How well do first-principles methods describe C16H14FeN6S4 (P-1)?

### Volume
| source | value | notes |
|---|---|---|
| lab | 12.38 Å³/atom | 293 K, diffraction |
| r2SCAN+rVV10 | 11.77 Å³/atom | calculated |